First-principles data

Formula; Symmetry; System; Functional; Theoretical band gap [eV]; experiment
RhSbTe; Pmn2₁, orthorhombic; -; r²SCAN; 0.00; -
NbSn2S6; R-3; -; MS-B86bl; 0.00; -
Ag₂GeS₃; Cmc2₁, orthorhombic; uniaxial [010] strain of -3.6%; GGA-PBEsol; 0.32; unstrained Ag2GeS3 (Cmc21): band gap 1.98 eV (optical absorption edge)
ordered Ni₃Si₀.₅Ge₀.₅; I4/mmm, tetragonal; -; mBEEF; 0.00; -